First-principles data

When kesterite-type SnZnCu₂S₄ (-0.75% strain applied along the [001] axis) is calculated with GGA-PBE, the E(ε) − E(0) is 0.181 meV per atom and the applied uniaxial stress (σ > 0 for tension) is -0.372 GPa.
When Zn₂CdMgO₄ in Pmm2 (-3% biaxial strain parallel to (100), zero out-of-plane strain) is calculated with DFT-LDA (remark: doubtful), the direction-averaged optical dielectric constant is 4.991 and the static refractive index n(0) averaged over directions is 2.234.
We ran GGA-PBEsol on Ti₂N₂S in Cmc2₁ (under 4 GPa pressure) and found that its lattice parameter a is 10.92 angstrom, its cell parameter along the b axis is 5.680 angstrom, its cell parameter along the c axis is 5.159 angstrom, its crystallographic density D_x is 3.234 g cm⁻³, its average distance from each atom to its closest neighbor is 1.953 angstrom and its shortest N–neighbor distance in the first coordination shell is 1.873 angstrom.
When PbSi₃C₂Ge₂ in Cm ((001) biaxial strain, ε = +0.5%) is calculated with GGA-PBEsol, the lattice parameter a is 11.01 angstrom, the cell parameter along the b axis is 3.096 angstrom, the cell parameter along the c axis is 8.596 angstrom, the crystallographic density D_x is 5.313 g cm⁻³, the average distance from each atom to its closest neighbor is 2.102 angstrom and the shortest Si–neighbor distance in the first coordination shell is 1.842 angstrom.
We ran GGA-PBE on Mn₄PrC₄ in P4₂/n and found that its lattice parameter a is 7.072 angstrom and its cell parameter along the c axis is 3.640 angstrom.
When Co in Fm3̄m is calculated with DFT-LDA, the C12 is 218.1 GPa, the C44 is 181.2 GPa, the largest single-site spin moment (m_max) is 1.547 μB, the Voigt-Reuss-Hill Poisson ratio ν_VRH is 0.295, the longitudinal acoustic velocity (polycrystalline average) is 6.709 km s⁻¹ and the polycrystalline transverse sound velocity is 3.620 km s⁻¹. When it is measured, the C12 is 160 GPa (298 K), the C44 is 92 GPa (298 K) and the Poisson's ratio is 0.337 (β (fcc), 298 K). When Co (P63/mmc) is measured, the transverse speed of sound is 3.04 km/s. When Co (cubic close-packed (fcc), nanocrystalline, Fm-3m) is measured, the ordered moment is 1.8 μB (film, 21.6 nm, for Co, 300 K, SQUID magnetometry). When Co (hcp, P63/mmc) is measured, the longitudinal speed of sound is 5730 m/s (293 K).
We ran r²SCAN on B1 CsI (+3% biaxial strain parallel to (001), zero out-of-plane strain) and found that its minimum optical phonon frequency ω_min at the Γ point (imaginary modes negative) is 48.21 1/cm.
When InBaAs in P3m1 is calculated with GGA-PBEsol, the E_form is -0.71 eV atom⁻¹.
We ran r2SCAN+D3(BJ) on ordered MoSe₀.₅Te₁.₅ in Pm and found that its density of electronic states g(E) within roughly 0.4 eV on either side of the Fermi level is 0.297 states/eV per atom.
When ReO3-type WO₃ ((110) biaxial strain, ε = +0.75%) is calculated with GGA-PBEsol (remark: without LO-TO splitting), the highest-frequency Γ mode without LO–TO splitting is 566 1/cm.
We ran r2SCAN0 on La2Ti2O7 in Cmc21 and found that its theoretical E_g is 5.59 eV. As measured, La2Ti2O7 (P21) has an optical gap of 4.0 eV.
We ran SevenNet-l3i5 (machine-learned potential) on ScBN₂ in P3m1 and found that its C11 is 182.9 GPa, its C12 is 194.4 GPa, its C13 is 109.2 GPa, its C33 is 324.1 GPa and its C44 is -56.14 GPa.
When ScTaO4 in I-4m2 is calculated with GW (G₀W₀@PBE), the theoretical E_g is 4.26 eV.
When Co₃FeS₈ in R3̄ is calculated with GGA-PBEsol, the E_form is -0.56 eV atom⁻¹.
When PbBaO₂ in Pma2 (+2% strain applied along the [100] axis) is calculated with rev-vdW-DF2, the E(ε) − E(0) is 1.985 meV per atom and the applied uniaxial stress (σ > 0 for tension) is 1.688 GPa.
We ran PW91 on ordered CrSe₀.₅Te₀.₅ in P3̄m1 and found that its E_form is -0.29 eV atom⁻¹.
We ran PBE+D3(BJ) on Sn₂TiS₃Se₃ in P3m1 (remark: doubtful: the gap is so narrow that the bands may be inverted) and found that its hole effective mass m_h* harmonically averaged over directions is 0.180 m_0.
When CuPt-ordered GaP₀.₅As₀.₅ (+3% strain applied along the [0001] axis) is calculated with GGA-PBE, the lattice parameter a is 3.958 angstrom, the cell parameter along the c axis is 20.08 angstrom, the crystallographic density D_x is 4.486 g cm⁻³, the average distance from each atom to its closest neighbor is 2.435 angstrom, the shortest P–neighbor distance in the first coordination shell is 2.424 angstrom and the longest P bond length in the first coordination shell is 2.430 angstrom.
When PbCaFeBiO6 in F-43m (on the lattice of PbCaFeNbO6) is calculated with GGA-PBE, the net spin moment is 0.29 μB/atom.
We ran PBE0@PBE on CdZnTe2 in P-4m2 (+2.4% biaxial strain in the (110) plane) and found that its theoretical E_g is 2.20 eV.
We ran GGA-PBE on ZrPt3Se8 in P2/m (at 4 GPa) and found that its density of electronic states g(E) within roughly 0.4 eV on either side of the Fermi level is 0.287 states/eV per atom.
When ZnMnO₂ in Pmc2₁ ((001) biaxial strain, ε = -3%) is calculated with PET-OMat-S (machine-learned potential), the E(ε) − E(0) is 12.22 meV per atom and the mean in-plane normal stress in the tension-positive convention is -5.025 GPa.
When Hf₂SrBaO₆ in Fm3̄m is calculated with WC, the conduction-band effective mass is 0.45 m_0.
We ran rVV10 on MoReTe4 in P-6m2 and found that its electronic density of states at the Fermi level N(E_F) is 0.659 states/eV per atom, its degree of spin polarisation around E_F is 27.08 % and its largest single-site spin moment (m_max) is 0.429 μB.